Computed values

We ran r²SCAN+rVV10 on Li2ReBr5Cl (space group P1, triclinic) (remark: not the ground state) and found that its highest Γ-point phonon frequency of the simulation cell is 302.9 cm-1, its highest spin moment of any atom is 2.093 μ_B and its ΔH_mix relative to Li2ReCl6 (R-3) and Li2ReBr6 (R-3) is 2.615 meV atom⁻¹.
When SrPdAg4 (space group P-6m2) is calculated with r2SCAN, the volume is 20.8 A^3/atom.
When V2Ru3 (space group I4/mmm, tetragonal) is calculated with r²SCAN+SOC (remark: doubtful: it includes the strain energy of another functional's geometry), the formation enthalpy is -0.24 eV per atom.
Measurements on Ni2B (I4/mcm) find a bulk modulus of 236.8 GPa (powder, high-pressure X-ray diffraction). We ran PET-OMat-S (machine-learned potential) on Ni2B (space group C2/m, monoclinic) and found that its bulk elastic modulus is 234 GPa.